Computed values

DFT-HSE06 run on Pb5MgSe3Te3 (space group P3m1), on the lattice of Pb5CdSe3Te3 finished: calculated bandgap energy = 0.9 eV
DFT-HSE06 run on MgIn2SnAs4 (space group P1) finished: calculated bandgap energy = 0.6 eV
HSEsol run on AuCu3-type PuAl3 finished: calculated bandgap energy = 0.0 eV
DD-RSH-CAM run on C12H12N2Te2 (space group P-1), +2.4% uniaxial strain along [001] finished: calculated bandgap energy = 3.1 eV
DFT-PBEsol run on Pd2CoSn4 (space group C2/m), -1.5% biaxial strain in the (001) plane finished: calculated bandgap energy = 0.0 eV
DFT-PBEsol run on Gd4PtHg2Ga (space group Pmmm), -1.5% uniaxial strain along [010] finished: calculated bandgap energy = 0.0 eV
mBEEF run on ScCd2Zn (space group Fm-3m) finished: calculated bandgap energy = 0.0 eV
M06-SX run on Sr2CuInO3S (space group P4/nmm) finished: calculated bandgap energy = 2.4 eV; vs lab value: band gap = 2.29 eV (powder, diffuse reflectance)